First-principles data

When Ba2ScO3F in P4/nmm is calculated with r2SCAN meta-GGA, the Eg (r2SCAN, no SOC) is 3.96 eV.
When Cs2RbAlH6 in Fm-3m is calculated with r2SCAN meta-GGA, the Eg (r2SCAN, no SOC) is 3.43 eV.
We ran r2SCAN meta-GGA on Sr2CeHfAs4 in P2/m and found that its Eg (r2SCAN, no SOC) is 0.37 eV.
We ran r2SCAN meta-GGA on Cs2AgSc3F12 in R-3m and found that its Eg (r2SCAN, no SOC) is 4.05 eV.
We ran r2SCAN meta-GGA on CsCuAl2Br8 in P-3 and found that its Eg (r2SCAN, no SOC) is 2.59 eV.
When Li4NBr in R-3m is calculated with r2SCAN meta-GGA, the Eg (r2SCAN, no SOC) is 2.25 eV.
When Ba6PtS5 in C2/m is calculated with r2SCAN meta-GGA, the Eg (r2SCAN, no SOC) is 2.90 eV.
We ran r2SCAN meta-GGA on Ba2La3Ti3NbO15 in P3c1 and found that its Eg (r2SCAN, no SOC) is 3.27 eV.
We ran r2SCAN meta-GGA on AcMoO4Br in C2/m and found that its Eg (r2SCAN, no SOC) is 2.65 eV.
When C13H32Br2N2O2 in P1 is calculated with r2SCAN meta-GGA, the Eg (r2SCAN, no SOC) is 5.42 eV.
We ran r2SCAN meta-GGA on RbAgPtBr6 in P312 and found that its Eg (r2SCAN, no SOC) is 1.17 eV.
When C6H6NO5P in Fdd2 is calculated with r2SCAN meta-GGA, the Eg (r2SCAN, no SOC) is 3.56 eV.
We ran r2SCAN meta-GGA on sulvanite copper niobium selenide in P-43m and found that its Eg (r2SCAN, no SOC) is 1.54 eV. Measurements on it find a band gap of 2.14 eV (powder, optical absorption).
When K4Y3BiO8 in R-3m is calculated with r2SCAN meta-GGA, the Eg (r2SCAN, no SOC) is 3.29 eV.
We ran r2SCAN meta-GGA on NaCa2AtO6 in P2_1/c and found that its Eg (r2SCAN, no SOC) is 2.02 eV.
When C13H11N3O2 in Cc is calculated with r2SCAN meta-GGA, the Eg (r2SCAN, no SOC) is 1.62 eV.